Computed values

Mn7O12 [C2/m] by r2SCAN+U -> largest atomic moment 4.00 μB, magnetisation 0.00 T, lead of parallel spins over the best other order -15 meV per magnetic atom
Ag2VO4 [Cmcm] by r2SCAN (remark: the magnetic order is undecided) -> net moment 0.0 μB per atom
sodium sulfide [P-62m], compare: structure by PBEsol against the same structure -> energy in PBEsol above the lower structure in its try's report 35 meV per atom
V5C2H4 [I4/mmm] by PBE -> energy of formation -0.3 eV per atom
BiIrS3 [R-3] by HSE06 -> calculated band gap 1.0 eV
Sr2MnOF5 [C2/m] by r2SCAN+U -> volume 14 Å³ per atom
Lu2GeMoO8 [I-4] by r2SCAN -> density 7.81 g/cm³, energy above competing phases -21 meV/atom, cohesive energy 6.28 eV/atom
InVCl3 [P63/mmc] by PBE+U+D3 -> electronic permittivity 4.17, lowest optical vibration at Γ -38 cm⁻¹, highest vibration at Γ, with the longitudinal shift 315 cm⁻¹
TlSe-type thallium indium disulfide [I4/mcm] by r2SCAN+rVV10 -> calculated band gap 1.1 eV [experiment: TlInS2 (layered, C2/c): band gap = 2.28 eV (fundamental absorption edge)]
Na(HF)2F·H2O [Cc] by r2SCAN+rVV10 -> energy of formation -1.8 eV per atom
RbCo3H6 [C2/m] by r2SCAN -> calculated band gap 0.0 eV
IrCdIn2 [Cmcm] by r2SCAN -> energy of formation -0.2 eV per atom
NiCoFe2Se8 [P-1] by r2SCAN+rVV10 -> energy of formation -0.3 eV per atom
SrPbTe2 [R-3m] by r2SCAN -> energy of formation -1.2 eV per atom
Ra2HgGe [Fm-3m] by r2SCAN+rVV10 -> shear modulus 20 GPa, Young's modulus 49 GPa
Ba5Pb11F32 [I4/mmm] by PBE0 -> net moment 0.0 μB per atom
HoCuS2 [Pnma] by r2SCAN -> density 5.97 g/cm³, energy above competing phases -11 meV/atom
VMo2C2 [Pnma] by r2SCAN -> bulk modulus 285 GPa
HfRu2Si2 [I4/mmm] by r2SCAN -> density 9.47 g/cm³, cohesive energy 6.44 eV/atom, states at Fermi level 0.29 per eV per atom
Na2AuAs [P3121] by r2SCAN with spin-orbit coupling -> split-off energy of the valence edge in r2SCAN 0.121 eV, spin splitting at the valence edge in r2SCAN 10 meV, Rashba coefficient of the valence edge in r2SCAN 0.17 eV Å, share of the valence edge's spins on one axis in r2SCAN 98 %, overall share of the valence edge's spins on one axis in r2SCAN 98 %
Ti2Ta3Si3 [P63/mcm] by r2SCAN -> volume 15 Å³ per atom
NpPd2Si2 [I4/mmm] by r2SCAN -> largest atomic moment 3.72 μB, magnetisation 0.00 T, size of the spin polarisation at Fermi level 0.0 %, lead of parallel spins over the best other order -28 meV per magnetic atom
TlCaI3 [Pnma] by r2SCAN+rVV10 -> density 5.25 g/cm³, energy above competing phases 15 meV/atom, cohesive energy 3.18 eV/atom
niobium pentoxide [Cmmm], ISPIN = 1 by r2SCAN -> volume 14 Å³ per atom [experiment: Nb2O5 (C2/c): volume = 11.91 Å³/atom (diffraction)]
RbCoO2 [Pca21] by PBE+U -> calculated band gap 1.5 eV
gallium oxyhydroxide [R3m] by r2SCAN -> energy of formation -1.7 eV per atom [experiment: GaO(OH) (Pnma): formation enthalpy = -705.1 kJ/mol (powder, from solubility measurements and heat-capacity entropy)]
Cs4PdTe2 [R-3m] by HSE06 -> calculated band gap 2.1 eV
K2Pt3Si2S8 [C2/m] by r2SCAN+rVV10 -> volume 24 Å³ per atom
Rb2Mn3Te4 [C222] by r2SCAN+rVV10 -> density 4.79 g/cm³, energy above competing phases 5 meV/atom, cohesive energy 3.36 eV/atom
montroydite (mercuric oxide) by r2SCAN -> electronic permittivity by r2SCAN 5.56
Cs2In3 [I4/mmm] by HSE06 -> calculated band gap 0.2 eV
KCoF4 [Pmm2] by HSE06 -> calculated band gap 3.1 eV